Computed values

Calculations on the (11-20) surface of TiTa2Ru4Al (R-3m) (6.5 Å film) with WC yield a density of states within about 0.2 eV of the Fermi energy of 0.789 states/eV per atom.
Calculations on the Fe-Co-Ni-Pd compound FeCo6NiPd (Cm, #8) with EAM (force field) yield a compression modulus of 166 GPa.
Calculations on the Cu-Ag-Al compound Cu2Ag3Al4 (Fmm2, #42) with PBEsol yield a density of states within about 0.4 eV of the Fermi energy of 0.305 states/eV per atom and a mixing energy relative to Cu5Al4 and Ag5Al4 in the I4/mmm structure of 35.63 meV per atom.
With LDA, we obtain for Zr2IrCo (P4/mmm) (remark: not the ground state) a density of states within about 0.4 eV of the Fermi energy of 1.023 states/eV per atom, a spin polarization ratio near the Fermi energy of -5.36 % and a largest atomic spin magnetic moment of 0.705 μ_B.
Calculations on P at the B position (P_B) in Rh6BSn4 (P63/mmc, #194) (1 in 4) with HSE06 yield a substitutional energy of 0.16 eV.
Calculations on a neutral As vacancy in Al6P4AsSb (Pm) (48-atom cell) with r2SCAN yield a total spin magnetic moment of the cell of 1 μ_B and a largest atomic spin magnetic moment of 0.194 μ_B.
Calculations on SnTe5 (P2/m) with r2SCAN+D3(BJ)-ATM yield a formation energy per atom of -0.05 eV per atom.
Calculations on a (100)-oriented CdMgSSe surface (Pmn21, #31) (10.4 Å film) with SevenNet-l3i5 (machine-learned potential) yield a surface energy σ of 0.36 J m-2.
Calculations on Ge at the Bi position (Ge_Bi) in barium bismuth aluminum oxide (BaBi2Al2O7) (R32, #155) (1 in 8) with EV93 (remark: doubtful) yield a theoretical widest DOS gap near the Fermi level E_F of 1.497 eV.
Calculations on a neutral vacancy on the Y sublattice (V_Y) in yttrium scandium thallium telluride (YScTl2Te4) (P2/m, #10) (32-atom cell, from the pure elements) with OFR2 (remark: doubtful: it includes the strain energy of another functional's geometry) yield a formation energy of 5.91 eV.
With PET-MAD-S 1.6 (machine-learned potential), we obtain for the (11-20) surface of Ru-Rh compound Ru5Rh (P-6m2, #187) (4.0 Å film) a surface energy σ of 3.20 J m-2.
Calculations on Ca at the Mg position (Ca_Mg) in Mg-In compound MgIn7 (Fm-3m, #225) (1 in 4) with HSE06 yield a substitutional energy of -1.07 eV.
With PBEsol, we obtain for a neutral vacancy on the As sublattice (V_As) (site 1 of 3) in barium silver copper arsenide (Ba2AgCu3As4) (P-4m2, #115) (30-atom cell) a density of states within about 0.4 eV of the Fermi energy of 0.353 states/eV per atom.
Calculations on the Cr-Pd-Au compound CrPd2Au (P4/mmm, #123) with optB88-vdW yield a total magnetic moment per atom of 0.88 μ_B/atom.
Calculations on the (110) surface of Nb-Mn-Pd compound Nb2MnPd (P4/mmm, #123) (4.1 Å film) with BLYP yield an E_vac − E_F of 3.57 eV.
With vdW-DF2, we obtain for Zn-kapellasite (H6Cu3ZnO6Cl2) a largest atomic spin magnetic moment of 0.623 μ_B.
With HSE06, we obtain for the (001) surface of PdPS (P213) (11.6 Å film) a theoretical E_g of 0.28 eV. In the lab, bulk PdPS (Pbcn) shows a band gap of 1.4 eV (single crystal, 300 to 450 K, thermal gap, twice the activation energy, resistivity vs temperature).
With HSE06, we obtain for a (100)-oriented Zn6S5Se surface (C2, #5) (17.2 Å film) an ionization energy of 6.60 eV.
With TM, we obtain for In at the Al position (In_Al) (next to 9 Al and 3 Ni) in nickel monoaluminide (P-3m1, #164) (1 in 27) (remark: doubtful: it includes the strain energy of another functional's geometry) a substitutional energy of 1.23 eV.
Calculations on ZrGeO4 (I41/amd) with r2SCAN yield a V/N of 11.8 A^3/atom. When ZrGeO4 (I41/a) is measured, the volume is 10.41 Å³/atom (diffraction).
Calculations on the (110) surface of yttrium nickel fluoride (Y2NiF8) (C2/m, #12) (16.5 Å film) with HSE06 yield an ionization energy of 7.81 eV.
With r2SCAN, we obtain for Te at the Se position (Te_Se) in famatinite-type Cu3AsSe4 (1 in 16) a unit-cell edge length a of 5.592 Å, a unit-cell edge length c of 11.11 Å, an average nearest-neighbor distance at the 4-coordinate dopant site of 2.553 Å and a ΔV_atom/V_atom of 1.469 %.
With r2SCAN+rVV10, we obtain for YNiF5 (C2/c) (remark: not the ground state) a formation energy per atom of -3.48 eV per atom.
Calculations on Y2Sc4AlN7 (R-3m) with HSE06 yield a theoretical widest DOS gap near the Fermi level E_F of 1.010 eV and a theoretical energy gap between occupied and unoccupied states of 1.010 eV.